With DFT (PBEsol), we obtain for Pb2FeBiO6 (space group P4/mmm, #123) (fixed Pb2FeNbO6 cell) a magnetization M of 0.34 Bohr magnetons per atom. In experiments on BaTiO3 (P4mm), the band gap is 3.3 eV (n-type). With hybrid DFT (HSE06), we obtain for tetragonal barium titanium oxide (biaxial ε∥ = +1.2%, (110) plane) a calculated bandgap of 3.27 eV. Calculations on TiRuPt2Si8 (space group Cmmm, #65) (P = 12 GPa) with DFT (PBE) yield an electronic density of states near the Fermi level (within about 0.4 eV) of 0.333 states/eV per atom. Calculations on K6CO (space group P-6m2, #187) with DFT (PBEsol) yield a formation energy per atom of 0.38 eV per atom. With AM05, we obtain for a free-standing 2D crystal of MnBi2S4 (biaxial strain ε∥ = -1%) a magnetization M of 0.71 Bohr magnetons per atom. Calculations on SnSiO4 (space group F-43m, #216) with DFT (PBEsol) yield an average volume per atom of 22.4 A^3/atom. With DFT (PBE), we obtain for HfZrS2Se2 (space group Cm, #8) (+1.5% [001] uniaxial strain) (remark: doubtful) an electron effective mass m* of 0.49 m0. With TPSS, we obtain for Cs2SnI6 (space group Fm-3m) (-1.5% uniaxial strain along [111]) an electron effective mass m* of 0.27 m0. With MACE-MPA-0 (machine-learned potential), we obtain for PbGe2SeTe2 (space group P3m1) a VRH shear modulus G of 12.80 GPa, a Young's modulus (Voigt–Reuss–Hill average) of 33.48 GPa, a second-order elastic constant C11 of 61.93 GPa, a second-order elastic constant C12 of 19.98 GPa, a second-order elastic constant C13 of 19.88 GPa and a second-order elastic constant C33 of 31.74 GPa. Calculations on Ni2CdZnO4 (space group Cm, #8) with MACE-MPA-0 (machine-learned potential) (remark: not the ground state; doubtful: it relaxed to a cell whose proportions differ from the given one's by over 8%; without LO-TO splitting) yield a highest phonon wavenumber at q = 0 (without LO–TO splitting) of 539 1/cm. With GFN1-xTB (tight binding), we obtain for GeSi3 (space group P3m1, #156) (biaxial ε∥ = -3%, (0001) plane) (remark: doubtful: the gap is so narrow that the bands may be inverted) an electron effective mass m* of 0.43 m0. Calculations on HfZrSe4 (space group I41/a, #88) with DFT (PBE) yield an electron effective mass m* of 0.26 m0. Calculations on HfZrC2 (space group Imma, #74) with revPBE yield an electronic density of states near the Fermi level (within about 0.4 eV) of 0.152 states/eV per atom. With SevenNet-0 (machine-learned potential), we obtain for TiTaAl4 (space group Imma) (+0.8% biaxial strain in the (100) plane) a strain energy per atom of 0.596 meV per atom and an avg. in-plane stress (+ = tension) of 0.746 GPa. With LAK, we obtain for TaNbNi2Al4 (space group Cm) (at 10 GPa) an electronic density of states near the Fermi level (within about 0.2 eV) of 0.702 states/eV per atom. When unstrained GeO2 (rutile, P42/mnm) is measured, the band gap is 4.68 eV (10 K, optical absorption). Calculations on argutite (germanium oxide) (biaxial ε∥ = +2.25%, (001) plane) with GW (G0W0 from PBEsol) yield a calculated bandgap of 2.91 eV.